When Ru₂B₃ [P6₃/mmc] ((112̄0) in-plane biaxial strain of +2%, no out-of-plane cell relaxation) is calculated with PET-MAD-S 1.6 (machine-learned potential), the elastic strain energy is 17.28 meV atom⁻¹ and the average in-plane normal stress (+ tensile, − compressive) is 14.17 GPa.
Measurements on C26H10F2N4S2 (P-1) at ambient pressure find a volume of 11.63 Å³/atom (298 K, diffraction). We ran rVV10 on C₂₆H₁₀F₂N₄S₂ [P1̄] (P = 4 GPa) (remark: doubtful: the cell isn't fully relaxed) and found that its average volume per atom is 9.5 Å³ per atom.
When AlNiTi₆ [Pm3̄] ((001) plane strained biaxially by +1%) is calculated with DFT-PBEsol, the average volume per atom is 15.4 Å³ per atom.
When C₁₄H₁₂N₂O₄ [P1̄] is calculated with HSE06+BSE, the electron–hole binding energy of the lowest direct excitonic state is 2.719 eV and the optical gap (lowest bright exciton) is 3.414 eV.
We ran r²SCAN+D3(BJ) on Cu₂Sr₂O₅ [Pbam] (-1% uniaxial deformation along [001]) and found that its average volume per atom is 12.1 Å³ per atom.
We ran DFT-PBEsol on Al₂CoNi [P4/mmm] and found that its average volume per atom is 11.5 Å³ per atom.
We ran DFT-r2SCAN on ZnSn3O4 [I4mm] and found that its computed VBM–CBM gap is 1.52 eV.
We ran DFT-r2SCAN on TaSi₂ (tantalum disilicide) [C2/m] and found that its mean distance between the Si site and its first-shell neighbors is 2.656 Å.